Crystal & Space group & Case & measured & Functional & Remark & Result \\
\hline
FeTe2Ti5 & I4/mcm & - & - & GGA-PBE & - & volume per atom 17.5 A^3/atom \\
BeP2O6 & P43212 & - & - & PBE0 & - & theoretical minimum vertical gap between the valence and conduction bands 8.70 eV; mass density 2.56 g/cc; energy above the convex hull of competing phases 17 meV/atom \\
indium monoselenide & C2/m & - & InSe (phase not stated): band gap = 1.25 eV & HSE & - & theoretical bandgap 1.79 eV \\
HoAu2Si2 & I4/mmm & - & - & GGA-PBEsol & - & formation enthalpy -0.62 eV per atom \\
NiSn & P63/mmc & - & - & GGA-PBE & - & net magnetization 0.00 Bohr magnetons per atom \\
As2Hg2O3 & I213 & - & - & HSE06+D3 & - & mass density 6.64 g/cc; energy above the convex hull of competing phases 140 meV/atom \\
B2CLaRh2 & I4/mmm & - & - & r²SCAN & - & incompressibility 198 GPa \\
Mn3Cr2O8 & C2/m & - & - & r²SCAN & - & net magnetization 0.04 Bohr magnetons per atom \\
NaCl-type thorium monoselenide & - & - & density = 10.2 g/cm³ (NaCl type, X-ray density, X-ray diffraction) & r²SCAN & - & mass density 9.84 g/cc; cohesion energy 5.95 eV per atom; D(E_F) 0.72 per eV per atom \\
RbLaO2 & R-3m & - & volume = 19.82 Å³/atom (diffraction) & r²SCAN & - & volume per atom 19.8 A^3/atom \\
Li7Rh6In3 & R-3m & - & - & r²SCAN & - & volume per atom 14.3 A^3/atom \\
NaCrGe2O6 & C2/c & - & - & r²SCAN+rVV10 & the magnetic order is undecided & largest local moment 2.40 μ_B; magnetic polarization J 0.31 T; energy of the lowest non-ferromagnetic order relative to the ferromagnetic state 0.0 meV per magnetic atom \\
Fe6ScSn6 & P6/mmm & - & - & GGA-PBE & - & volume per atom 17.1 A^3/atom \\
KMn2H5 & I222 & transition: Néel & - & r²SCAN fit to orders & - & Weiss constant from a fit to ordered spin states -582 K \\
BFe2O4 & P21/c & - & - & r²SCAN+U & - & mass density 4.44 g/cc; energy above the convex hull of competing phases 19 meV/atom \\
Cs3Sb2F9 & P-3m1 & - & - & r²SCAN+rVV10 & - & volume per atom 22.6 A^3/atom \\